DFT results

Q: What does LDA give for DyPtPb [F-43m] (remark: not the ground state)?
A: The magnetic moment per atom is 1.69 μ_B/atom.

Q: What does r²SCAN+rVV10 give for HfVSeTe3 [Pm]?
A: The magnetic moment per atom is 0.24 μ_B/atom.

Task: estimate the MS-B86bl result for MnCo2Pb [Fm-3m] (+1.5% strain along [001], no Poisson relaxation).
Answer: magnetic moment per atom 1.35 μ_B/atom

Q: What does HSE06 give for Fe3CoPtNi7 [Pmmm] (biaxially strained by -0.5% in the (001) plane)?
A: The magnetic moment per atom is 1.50 μ_B/atom.

Q: What does optB88-vdW give for Sc3Hf2TaCo6 [Cmmm]?
A: The magnetic moment per atom is 0.32 μ_B/atom.

Task: estimate the LDA result for Fe3GaZn2 [P4/mmm] (remark: doubtful: it relaxed to a cell whose proportions differ from the given one's by over 8%).
Answer: magnetic moment per atom 0.70 μ_B/atom

Task: estimate the PBEsol result for MoAg4 [I4/m].
Answer: magnetic moment per atom 0.45 μ_B/atom

Task: estimate the HISS result for LaCeCu2Si2 [P-3m1].
Answer: magnetic moment per atom 0.17 μ_B/atom

Task: estimate the HISS result for FePt2Pd [Pmmm] (lattice fixed to that of FePt2Ni).
Answer: magnetic moment per atom 1.14 μ_B/atom

Q: What does r²SCAN+rVV10 give for Ni2BiSbO8 [Imm2]?
A: The magnetic moment per atom is 0.17 μ_B/atom.

Task: estimate the HSE06 result for Gd2Ni8GaGe [Immm].
Answer: magnetic moment per atom 1.08 μ_B/atom

Q: What does mBEEF give for RhCo3Ni2Ga6 [I4/mmm] (remark: doubtful)?
A: The magnetic moment per atom is 0.29 μ_B/atom.

Q: What does rVV10 give for C32H22CuN8O4S4 [P1] (at 2 GPa)?
A: The magnetic moment per atom is 0.01 μ_B/atom.

Q: What does LDA give for MnGa4 [Im-3m] (biaxially strained by +1% in the (110) plane) (remark: not the ground state)?
A: The magnetic moment per atom is 0.05 μ_B/atom.

Q: What does HSE06 give for Mo2Re2S3Te5 [P3m1] (external pressure of 2 GPa)?
A: The magnetic moment per atom is 0.10 μ_B/atom.

Task: estimate the r2SCAN result for Rh4NiFe5 [P3m1].
Answer: magnetic moment per atom 1.67 μ_B/atom

Task: estimate the optB88-vdW result for C8H32B6CrO2 [P2_1/c] (external pressure of 6 GPa) (remark: not the ground state; doubtful: the run may have ended in a false, metastable or unconverged electronic or spin state).
Answer: magnetic moment per atom 0.04 μ_B/atom

Task: estimate the r2SCAN result for SrCoPdO6 [P-31m] (-1% uniaxial strain along [0001]) (remark: doubtful: two programs disagree under PBEsol).
Answer: magnetic moment per atom 0.22 μ_B/atom

Task: estimate the r2SCAN result for L21 MnCo2Si (biaxially strained by +1.2% in the (001) plane).
Answer: magnetic moment per atom 1.25 μ_B/atom
Experimentally, unstrained MnCo2Si (Heusler L2_1, Fm-3m) has a saturation moment per atom of 1.25 μB (low temperature magnetometry).

Q: What does optB88-vdW give for Sr2RuRhO6 [R-3]?
A: The magnetic moment per atom is 0.29 μ_B/atom.

Q: What does N12 give for μ-Mo6Co7 (external pressure of 3 GPa)?
A: The magnetic moment per atom is 0.12 μ_B/atom.

Task: estimate the LDA result for C10H8Cl2CuI2N2 [P-1] ([100] axis strained uniaxially by +1.5%).
Answer: magnetic moment per atom 0.04 μ_B/atom

Q: What does mBEEF give for CoAg [R-3m] (spins ferromagnetic)?
A: The magnetic moment per atom is 0.92 μ_B/atom.

Q: What does LDA+U give for NiC2N2SeS [Cm] (parallel spins)?
A: The magnetic moment per atom is 0.29 μ_B/atom.

Task: estimate the HSEsol result for MgMnCu2N [P4/mmm].
Answer: magnetic moment per atom 0.00 μ_B/atom

Task: estimate the r2SCAN result for FeIrZn4 [C2/m].
Answer: magnetic moment per atom 0.00 μ_B/atom

Task: estimate the BLYP result for CsOsBr6 [R-3m] (at 1 GPa).
Answer: magnetic moment per atom 0.38 μ_B/atom

Q: What does PBEsol give for TaIrCo4 [F-43m] (-0.75% biaxial strain in the (001) plane)?
A: The magnetic moment per atom is 0.84 μ_B/atom.

Task: estimate the HSE06 result for V2MoSe4Te2 [P3m1] (lattice fixed to that of Ta2MoSe4Te2).
Answer: magnetic moment per atom 0.22 μ_B/atom

Q: What does HSE12s give for Mn7CuN2 [P4/mmm]?
A: The magnetic moment per atom is 2.71 μ_B/atom.

Task: estimate the r2SCAN result for MgMnRu2 [R-3m] (biaxially strained by +1.5% in the (0001) plane).
Answer: magnetic moment per atom 0.00 μ_B/atom

Q: What does LDA give for CoPtBr6 [C2/m] (spins ferromagnetic)?
A: The magnetic moment per atom is 0.38 μ_B/atom.